Calculated properties

| compound | space group | case | functional | remark | result | experiment |
|---|---|---|---|---|---|---|
| cubic Rh1 Ru1 Ta2 | Fm-3m, cubic | - | LDA | doubtful: it includes the strain energy of another functional's geometry | formation energy -0.2 eV per atom | - |
| cubic Al1 Ir1 W6 | Pm-3, cubic | - | HSE12 | - | volume 15 Å³ per atom | - |
| black P | Cmce, orthorhombic | +4.5% [100]/[001] shear strain | HSE06+D3(BJ) | without LO-TO splitting | highest zone-center phonon frequency 502 cm⁻¹ | unstrained P (orthorhombic A17 black phosphorus, Cmce): highest zone-centre phonon = 467 cm⁻¹ (Raman) |
| hexagonal B4 Sc1 Ti1 | P6/mmm, hexagonal | - | GGA-PBEsol | - | density of states within about 0.2 eV of the Fermi level 0.251 states/eV per atom; shear modulus (Hill average) 239.8 GPa; Young's modulus (Hill average) 533.8 GPa; elastic constant C11 603.1 GPa; elastic constant C12 53.31 GPa; elastic constant C13 87.65 GPa | - |
| monoclinic Ag1 Cu7 S4 | Cm, monoclinic | - | rVV10 | - | formation energy -0.1 eV per atom | - |
| rhombohedral Mg2 O6 Sr1 Te1 | R-3, rhombohedral | at 10 GPa | DD-RSH-CAM | - | calculated smallest direct gap 7.982 eV | - |
| tetragonal Cl4 Cs2 Rb1 Tl1 | I4/mmm, tetragonal | uniaxial strain ∥ [001]: -1% | PBEsol+D3(BJ) | - | lowest optical phonon at the zone centre (negative if imaginary) -31.34 cm⁻¹ | - |
| monoclinic ordered Cs0.5K0.5InO | Cm, monoclinic | +3.6% [001]/[010] shear strain | PET-OMat-S (machine-learned potential) | without LO-TO splitting | highest zone-center phonon frequency 362 cm⁻¹ | - |
| trigonal Co1 Fe2 | P-3m1, trigonal | (0001) plane strained biaxially by +1.5% | PET-OMat-S (machine-learned potential) | - | energy relative to the unstrained cell 5.932 meV/atom; mean in-plane stress, positive in tension 5.445 GPa | - |
| tetragonal La1 O2 Sc1 Te1 | I4mm, tetragonal | - | r²SCAN | - | volume 19 Å³ per atom | - |
| Heusler HfNi2Ga | - | - | PET-OMAD-S (machine-learned potential) | - | bulk modulus 162 GPa | - |
| orthorhombic Al1 Ga1 Ni1 | Amm2, orthorhombic | - | PET-OMat-S (machine-learned potential) | - | shear modulus (Hill average) 54.80 GPa; Young's modulus (Hill average) 140.1 GPa; Poisson's ratio (Hill average) 0.278; longitudinal speed of sound in a polycrystal 5.622 km/s; transverse speed of sound in a polycrystal 3.117 km/s; elastic Debye temperature 416.9 K | - |
| monoclinic Ba1 N2 S2 Sr4 | C2/m, monoclinic | - | SevenNet-0+D3(BJ) (machine-learned potential) | - | transverse speed of sound in a polycrystal 2.187 km/s; elastic Debye temperature 246.3 K | - |
| rhombohedral Rh3 V1 | R-3m, rhombohedral | - | r²SCAN | - | density of states within about 0.4 eV of the Fermi level 0.681 states/eV per atom | - |
| MgCdZnSe3 | P3m1 | - | r²SCAN | - | volume 26 Å³ per atom | - |
| trigonal N1 V1 Zr1 | P3m1, trigonal | - | GGA-PBEsol | - | lowest optical phonon at the zone centre (negative if imaginary) 156.9 cm⁻¹; resistivity from phonons at 300 K (in the basal plane) 53.39 μΩ cm; resistivity from phonons at 300 K (along c) 42.16 μΩ cm; electron-phonon coupling constant λ 0.239; electrons' mean free path at 300 K 5.549 nm | - |
| tetragonal Al3 Au1 Pd2 | P4/mmm, tetragonal | - | SOGGA | - | formation energy -0.7 eV per atom | - |
| orthorhombic ordered Ge0.5Si4.5C | Pmm2, orthorhombic | uniaxial strain ∥ [100]: +1.6% | r²SCAN | - | longest distance from C to its first shell of neighbours 2.079 Å; mean transverse strain -0.381 % | - |
| tetragonal Cs2 H4 Mg1 | I4/mmm, tetragonal | - | rev-vdW-DF2 | - | calculated band gap 3.0 eV | - |
| tetragonal Hg1 Na2 Si1 Te4 | I-42m, tetragonal | - | LDA | - | calculated band gap 0.3 eV | - |
| rhombohedral Ba2 Ge1 I6 | R-3m, rhombohedral | - | HSE06+D3(BJ) | - | formation energy -1.7 eV per atom | - |
| rhombohedral Cd3 Se1 Sn1 Te3 | R3m, rhombohedral | - | r²SCAN | - | lowest optical phonon at the zone centre (negative if imaginary) 27.03 cm⁻¹ | - |
| trigonal Hf1 S3 Se3 Zr2 | P3m1, trigonal | - | MACE-MPA-0+D3(BJ) (machine-learned potential) | - | shear modulus (Hill average) 21.90 GPa; Young's modulus (Hill average) 55.64 GPa; elastic constant C11 129.7 GPa; elastic constant C12 25.40 GPa; elastic constant C13 11.43 GPa; elastic constant C33 49.95 GPa | - |
| triclinic ordered OsAl0.5In0.5O4 | P-1, triclinic | - | optPBE-vdW | - | formation energy -1.7 eV per atom | - |